r²SCAN+rVV10 gives Ba4Pt2Bi5 (space group P2/m) a volume-normalized absorption cross section of a small nanosphere in water (400–700 nm) of 16 μm²/μm³ and a volume-normalized absorption cross section of a small nanosphere in water (700–1350 nm) of 5.3 μm²/μm³.
r²SCAN predicts that Si2BP (space group I-42d) has a ΔE_f of -0.20 eV atom⁻¹.
r²SCAN+U predicts that NiAu2AlO6 (space group C2/c) has a per-atom electron population of the occupied O(2p) states of 5.0 and a DOS-weighted average of E − E_VBM over occupied O 2p states of -3.51 eV.
r²SCAN predicts that Sc4CNS2 (space group P2/m) has a position of the reflectivity dip of 390 nm and a minimum reflectance of the dip of 27 %.
r²SCAN predicts that Cu5Au2 (space group C2/m) has an average interband contribution to Im(ε) in the 800–2500 nm range of 13.
r²SCAN gives ScHfGa6 (space group P4/mmm) a 11 component of the elastic stiffness tensor in Voigt notation of 154 GPa, a 12 component of the elastic stiffness tensor in Voigt notation of 65.4 GPa, a 13 component of the elastic stiffness tensor in Voigt notation of 65.6 GPa, a 33 component of the elastic stiffness tensor in Voigt notation of 150 GPa, a 44 component of the elastic stiffness tensor in Voigt notation of 29.6 GPa and a 66 component of the elastic stiffness tensor in Voigt notation of 31.3 GPa.
r²SCAN+U predicts that Na2SrVO(PO4)2 (space group Pnma) has a cell volume per atom of 12.0 Å³ per atom. Measurements on it find a volume of 12.05 Å³/atom (diffraction).
r²SCAN gives GeS (space group P42/mnm) a shortest Ge–S bond length of 2.49 angstrom.